First-principles data

orthorhombic platinum silicide / GGA-PBEsol / volume per atom 14.9 Å^3/atom [measured: volume 14.79 Å³/atom (diffraction)]
AlB2N2Sb [Cm] / rVV10 / formation enthalpy -0.16 eV atom⁻¹
CaZnCl4 [P2/m] / HSE06@PBE / calculated energy gap 5.16 eV
ScB5N6 [R32], at 0.5 GPa / PBE+D3(BJ) (remark: doubtful) / hole conductivity effective mass (directional harmonic mean) 2.728 mₑ
Ca2CrO3F [P4/nmm] / r²SCAN / magnetization M 0.00 μ_B/atom
MoP [P-6m2] / r²SCAN / minimum optical phonon frequency ω<sub>min</sub> at the Γ point (imaginary modes negative) 395.8 cm^-1
Ga<sub>2</sub>TeSe [Cm, no. 8] / LDA / calculated minimum direct energy gap 0.349 eV [measured: GaTe0.5Se0.5 (alloy, monoclinic, C2/m): band gap 1.8 eV (nanostructure, photoluminescence)]
Mo2Ti2Si3Ge [Pm], -1% biaxial strain in the (001) plane / GGA-PBEsol / calculated energy gap 0.00 eV